Formula & Space group & Case & Method & Remark & Result & lab value \\
\hline
W3S5Te & Cm & sheet, 1 layer & PBE+D3(BJ) & - & average nearest-neighbor distance 2.444 Å; vertical distance between the top and bottom atoms 3.542 Å; lattice constant a 5.548 Å & - \\
Pt$_{3}$Se$_{2}$Te$_{4}$ & Cm & - & PBEsol & - & DOS within ~0.4 eV of E$_{F}$ 0.349 states/eV per atom & - \\
delafossite LaCuO$_{2}$ (11$\bar{2}$0) surface & - & 7.6 Å film & r²SCAN & - & EA 1.35 eV & - \\
β-HgS & F-43m & - & Stillinger-Weber (force field) & - & mean atomic volume 25.1 Å³/atom & volume 25.05 Å³/atom (diffraction) \\
1T-NiTe2 & P-3m1 & - & SevenNet-0 (machine-learned potential) & - & formation enthalpy -0.25 eV per atom & formation enthalpy -21 kcal/mol (298 K) \\
TiZrO$_{4}$ & I$\bar{4}$m2 & - & vdW-DF2 & - & calculated electronic band gap 2.02 eV & TiZrO4 (alloy, Pbcn): band gap 3.65 eV (diffuse reflectance at room temperature) \\
CoAgAl$_{2}$ & - & (110) surface slab, about 8 Å thick (on the ordered crystal's own axes), with Sn for the outermost Al & PBEsol & doubtful & DOS within ~0.2 eV of E$_{F}$ 0.478 states/eV per atom & - \\
tetragonal InTe (101) surface & - & 11.1 Å film & LDA & - & ionization energy 4.77 eV & - \\
Pb$_{2}$SSe & P4/nmm & neutral S on the Se site, 32-atom cell & PBEsol & - & average outward breathing displacement of the defect's nearest neighbours -0.048 Å; largest displacement of a host atom 0.066 Å & - \\
SrGaAl$_{2}$As (11$\bar{2}$0) surface & P3m1 & 6.4 Å film & r²SCAN & - & calculated electronic band gap 0.00 eV & - \\
1T-TiSe2 & P-3m1 & sheet, 2 layers & LDA & - & E$_{vac}$ − E$_{F}$ 5.62 eV & - \\
NbAs & I41md & (110) surface, 7.3 Å film & PBEsol & - & E$_{vac}$ − E$_{F}$ 4.12 eV & - \\
NbW$_{3}$S$_{7}$Se & Pm & neutral S monovacancy (site 7 of 7), 24-atom cell, from the pure elements & optB88-vdW & doubtful: it includes the strain energy of another functional's geometry & E$_{form}$ 2.88 eV & - \\
Zr$_{3}$Se$_{2}$S$_{4}$ & - & ultrathin sheet & HSE06@PBE & - & EA 4.70 eV & - \\
Ni$_{2}$AsI (11$\bar{2}$0) surface & P$\bar{6}$m2 & 5.6 Å film & PBE & - & DOS within ~0.2 eV of E$_{F}$ 0.689 states/eV per atom & - \\
MnFe2Co & P4mm & - & MEAM (force field) & - & c$_{44}$ 112.4 GPa; Voigt-Reuss-Hill Poisson ratio ν$_{VRH}$ 0.338; v$_{L}$ (polycrystal) 5.723 km s⁻¹; isotropic aggregate V$_{S}$ 2.829 km s⁻¹; θ$_{D}$^el 417.3 K & - \\